Calculated properties

[PBE] zinc-blende CdTe (space group No. 216), uniaxial [111] strain of -3%: hole effective mass (harmonic mean over directions) = 0.181 m_e [observed: unstrained CdTe (zincblende, F-43m): hole mass = 0.66 m_e (77 K)]
[HSE06@PBE] GaSrGeH (space group No. 156), under biaxial strain of +1.5% in the (0001) plane: computed E_g = 0.8 eV
[r²SCAN] WVSi4 (space group No. 65): lowest Γ-point phonon frequency excluding acoustic modes (imaginary reported as negative) = 186.0 cm^-1
[PBEsol] zinc-blende GaSb, under biaxial strain of -0.75% in the (110) plane: bulk modulus K = 55 GPa [observed: unstrained GaSb (zincblende, F-43m): bulk modulus = 56 GPa]
[PBEsol] ZnSrSbF (space group No. 129): shear modulus (VRH average) = 11.72 GPa, Hill-averaged Young's modulus = 32.65 GPa, elastic stiffness c11 = 105.4 GPa, elastic stiffness c12 = 28.53 GPa, elastic stiffness c13 = 35.03 GPa, elastic stiffness c33 = 61.84 GPa
[PBEsol] TiZr3N4 (space group No. 221): cell volume per atom = 11 Å³ per atom
[PBEsol] AgCu2Ni (space group No. 123): cell volume per atom = 12 Å³ per atom
[PBEsol] rock-salt MgO: length of lattice vector a = 4.216 Å, crystallographic density D_x = 3.571 g cm⁻³, ⟨d_NN⟩ = 2.108 Å, minimum distance from O to its nearest neighbors = 2.108 Å, longest center-to-vertex distance in the O coordination polyhedron = 2.108 Å [observed: a = 4.213 Å (face-centred cubic), density = 3.58 g/cm³ (periclase, 298 K)]
[PBEsol] HfTaN2 (space group P-6m2): ρλ perpendicular to the c-axis = 19.11 10⁻¹⁶ Ω m², ρλ along the c-axis = 7.893 10⁻¹⁶ Ω m²
[PBEsol] Zn2STe (space group No. 160): bulk modulus K = 60 GPa
[PBEsol] hcp Zn (space group P63/mmc): bulk modulus K = 84 GPa [observed: bulk modulus = 61.459 GPa (isothermal)]
[PBEsol] ceria (CeO2), under biaxial strain of -2% in the (001) plane: lowest Γ-point phonon frequency excluding acoustic modes (imaginary reported as negative) = 300.3 cm^-1
[PET-OMat-S+D3(BJ) (machine-learned potential)] InAl2PAs2 (space group I-4m2) (remark: doubtful): average lattice thermal conductivity at 300 K = 15.98 W m-1 K-1, phonon thermal conductivity κ_ph in the plane normal to c at 300 K = 18.88 W m-1 K-1, lattice thermal conductivity parallel to c (300 K) = 10.19 W m-1 K-1, average lattice thermal conductivity of the isotopically pure crystal at 300 K = 16.00 W m-1 K-1
[r²SCAN] AlB2-type NbB2 (space group No. 191): ρλ perpendicular to the c-axis = 6.061 10⁻¹⁶ Ω m², ρλ along the c-axis = 5.839 10⁻¹⁶ Ω m²
[HSE06@PBE] InTlS2 (space group No. 140): computed E_g = 1.3 eV [observed: InTlS2 (C2/c): band gap = 2.2 eV (indirect)]
[r²SCAN] RbSe2 (space group I4/mmm): computed E_g = 0.0 eV
[PBEsol] C54-TiSi2, under biaxial strain of +1% in the (001) plane: cell volume per atom = 14 Å³ per atom [observed: unstrained TiSi2 (Fddd): volume = 14.14 Å³/atom (diffraction)]
[r²SCAN] TaWC2 (space group No. 156): formation energy from the elements = 0.2 eV per atom
[revPBE] c-BAs, under biaxial strain of +0.75% in the (001) plane: computed smallest direct gap = 3.152 eV [observed: unstrained BAs (zinc blende, F-43m): smallest direct gap = 4.12 eV (300 K, spectroscopic ellipsometry)]
[PBEsol] MgLi (space group No. 123), SL with (m, n) = (1, 1): cell volume per atom = 20 Å³ per atom
[TPSS] cubic AlP, under biaxial strain of -1.5% in the (001) plane: hole effective mass (harmonic mean over directions) = 0.366 m_e, elastic strain energy = 3.952 meV per atom, ⟨σ_∥⟩ (tension positive) = -2.016 GPa
[MACE-MPA-0 (machine-learned potential)] TiNbCN (space group P4/mmm): formation energy from the elements = -1.0 eV per atom
[PBEsol] AlInN2 (space group No. 166), under biaxial strain of -1% in the (0001) plane: shear modulus (VRH average) = 144.6 GPa, Hill-averaged Young's modulus = 358.5 GPa, elastic stiffness c11 = 444.4 GPa, elastic stiffness c12 = 141.4 GPa, elastic stiffness c13 = 100.3 GPa
[PBEsol] epsilon-Ti2N, (001) biaxial strain, ε_∥ = +3.6%, ε_⊥ = 0: density of electronic states g(E) within roughly 0.2 eV on either side of the Fermi level = 0.504 states/eV per atom, orientationally averaged unscreened plasma frequency = 3.579 eV, in-plane Drude plasma frequency = 2.867 eV, bare c-axis plasma frequency ω_p,c = 4.690 eV, ρ × λ (directional average) = 13.62 10⁻¹⁶ Ω m², ρλ perpendicular to the c-axis = 20.97 10⁻¹⁶ Ω m²